TiSnS4 (P-3m1), +1.6% biaxial strain parallel to (0001) by LDA (remark: without LO-TO splitting) -> ω_max(Γ) 365 cm-1
NaAgSe (I4/mmm) by PBE (remark: without LO-TO splitting) -> ω_max(Γ) 237 cm-1
ZnCdO2 (P4/mmm), +2.4% biaxial strain parallel to (100) by PBEsol (remark: without LO-TO splitting) -> ω_max(Γ) 422 cm-1
CdZn3S3Se (P3m1), +1.5% biaxial strain parallel to (0001) by Stillinger-Weber (force field) (remark: without LO-TO splitting) -> ω_max(Γ) 446 cm-1
O3-type potassium chromite by PBEsol (remark: not the ground state; without LO-TO splitting) -> ω_max(Γ) 537 cm-1
aluminum nitride, under uniaxial strain of +1.6% in the [0001] direction, other dimensions fixed by LDA (remark: without LO-TO splitting) -> ω_max(Γ) 715 cm-1; vs experimental value: AlN (F-43m): highest zone-centre phonon = 646 cm⁻¹ (film, infrared spectroscopic ellipsometry)
TlSe-type TlInS2 (I4/mcm), +1.5% shear strain between [001] and [100] by PET-OMAD-S (machine-learned potential) (remark: without LO-TO splitting) -> ω_max(Γ) 329 cm-1
fluorite-type CoSi2 (Fm-3m) by vdW-DF-cx (remark: without LO-TO splitting) -> ω_max(Γ) 352 cm-1
tetragonal diplatinum silicide, -0.5% biaxial strain parallel to (001) by PET-OMAD-S (machine-learned potential) (remark: without LO-TO splitting) -> ω_max(Γ) 331 cm-1
Sr2SnTiO6 (I4/m) by PBE (remark: without LO-TO splitting) -> ω_max(Γ) 735 cm-1
GeSi3 (R3m), +3% biaxial strain parallel to (0001) by Tersoff (force field) (remark: without LO-TO splitting) -> ω_max(Γ) 496 cm-1; vs experimental value: Si0.75Ge0.25 (diamond-type random alloy, Fd-3m): highest zone-centre phonon = 502 cm⁻¹ (film, 300 K, Raman scattering)
SnCSi6 (P-42m) by SevenNet-l3i5 (machine-learned potential) (remark: without LO-TO splitting) -> ω_max(Γ) 560 cm-1
lithium oxide (Fm-3m) by rigid-ion Morse (force field) (remark: without LO-TO splitting) -> ω_max(Γ) 561 cm-1; vs experimental value: highest zone-centre phonon = 520 cm⁻¹ (antifluorite, powder, Raman spectroscopy)
tungsten disulfide (P63/mmc), ε_[11-20] = +2%, uniaxial by PET-OMAD-S+D3(BJ) (machine-learned potential) (remark: without LO-TO splitting) -> ω_max(Γ) 435 cm-1; vs experimental value: WS2 (P63/mmc): highest zone-centre phonon = 438 cm⁻¹ (at 300 K, by infrared reflectance, on a pressed pellet)
Na2MgSe2 (Ibam), +1.2% uniaxial strain along [001] by PBEsol (remark: without LO-TO splitting) -> ω_max(Γ) 350 cm-1
Sr2HfSnO6 (P4/m) by MACE-MPA-0+D3(BJ) (machine-learned potential) (remark: without LO-TO splitting) -> ω_max(Γ) 744 cm-1